| Crystal | Space group | Case | Theory | Remark | Result | experimental value |
|---|---|---|---|---|---|---|
| SrNa2S2 | P-3m1 | - | PBEsol | - | calculated smallest direct gap 2.861 eV | - |
| Sr<sub>2</sub>CoOsO<sub>6</sub> | #87 | - | MACE-MPA-0 (machine-learned potential) | - | volume 13 A^3/atom | - |
| Ga3AlN3P | R3m | -0.5% biaxial strain in the (0001) plane | PBEsol | - | volume 13 A^3/atom | - |
| KZn4P3 | R-3m | - | PBEsol+D3(BJ) | - | E<sub>form</sub> -0.2 eV atom⁻¹ | - |
| V<sub>2</sub>Al | #140 | - | PBEsol | - | E<sub>form</sub> 0.1 eV atom⁻¹ | - |
| VMnIr<sub>2</sub> | #123 | - | PBEsol | doubtful; without LO-TO splitting | top zone-centre optical mode 236 cm⁻¹ | - |
| CdMg<sub>3</sub>O<sub>4</sub> | #25 | - | PBEsol | - | index of refraction n for 193 nm light 2.019; 193 nm extinction coefficient 0.618; direction-averaged n(0) 1.917 | - |
| Ba<sub>2</sub>Ni<sub>3</sub>O<sub>5</sub> | #65 | - | PBEsol | - | D(E) averaged from about 0.2 eV below to about 0.2 eV above E<sub>F</sub> 0.742 states/eV per atom; spin polarisation of the electronic states near the Fermi level -40.55 %; highest spin moment of any atom 0.261 μ_B | - |
| Hf<sub>5</sub>Au<sub>3</sub> | #123 | - | BEEF-vdW | - | E<sub>form</sub> -0.4 eV atom⁻¹ | - |
| AlBNP | #12 | at 10 GPa | mBJ | - | harmonic average of the effective mass of holes over crystal directions 0.632 m₀ | - |
| Ti<sub>2</sub>NbCo<sub>4</sub>Ge<sub>4</sub> | #71 | +0.75% isotropic strain within the (010) plane | r2SCAN | - | a-axis lattice constant 3.718 Å; lattice parameter b 6.462 Å; cell parameter along the c axis 12.50 Å; ρ 7.908 g/cc; mean nearest-neighbor separation 2.414 Å; smallest first-neighbour distance of titanium 2.691 Å | - |
| RhZn<sub>7</sub> | #225 | constrained to the RhPd<sub>7</sub> lattice | LDA | doubtful | D(E) averaged from about 0.2 eV below to about 0.2 eV above E<sub>F</sub> 0.322 states/eV per atom | - |
| Ir<sub>2</sub>Sn<sub>2</sub>SeS | #7 | -1.2% isotropic strain within the (010) plane | PBEsol | - | volume 19 A^3/atom | - |
| SiSn | P63mc | - | PBEsol | - | total energy with respect to the P3m1 structure 13.69 meV atom⁻¹ | - |
| Zr<sub>2</sub>Al<sub>3</sub>Ga | #69 | - | r2SCAN | - | D(E) averaged from about 0.4 eV below to about 0.4 eV above E<sub>F</sub> 0.392 states/eV per atom | - |
| Fr<sub>3</sub>HI<sub>2</sub> | #164 | - | PBEsol | - | elastic stiffness c33 13.82 GPa; elastic stiffness c44 8.21 GPa; Poisson's ratio (Hill) 0.291; longitudinal wave speed c<sub>L</sub> in a polycrystal 1.653 km s⁻¹; polycrystalline transverse sound velocity 0.897 km s⁻¹; Debye temperature from elastic constants 81.11 K | - |
| cesium hexabromotantalate(V) | #12 | - | DD-RSH-CAM | - | calculated smallest direct gap 4.436 eV | - |
| Nb<sub>2</sub>AlW<sub>12</sub> | #87 | shear strain of +1.5% between the [110] and [001] directions | PET-MAD-S 1.6 (machine-learned potential) | - | strain energy 1.227 meV atom⁻¹; τ 1.669 GPa | - |
| Pd<sub>5</sub>PtC<sub>2</sub> | #5 | - | r2SCAN+rVV10 | - | E<sub>form</sub> 0.2 eV atom⁻¹ | - |
| Ag<sub>2</sub>GeS<sub>3</sub> | #9 | +3% equibiaxial strain in (001), other strain components zero | HSE06 | - | calculated smallest direct gap 1.292 eV | unstrained Ag2GeS3 (Cmc21): smallest direct gap 2.13 eV (powder, UV-vis diffuse reflectance) |
| SnSeTe | #24 | - | GW (G0W0 from r2SCAN) | - | calculated band-gap energy 2.1 eV | - |
| LaNiO<sub>6</sub>I | #149 | - | r2SCAN | - | volume 13 A^3/atom | - |
| CoCd | P6/mmm | spins parallel | BLYP | - | volume 19 A^3/atom | - |
| PNO2F6 | C2/m | at 0.5 GPa | GW (G0W0 from r2SCAN) | - | calculated smallest direct gap 9.734 eV | - |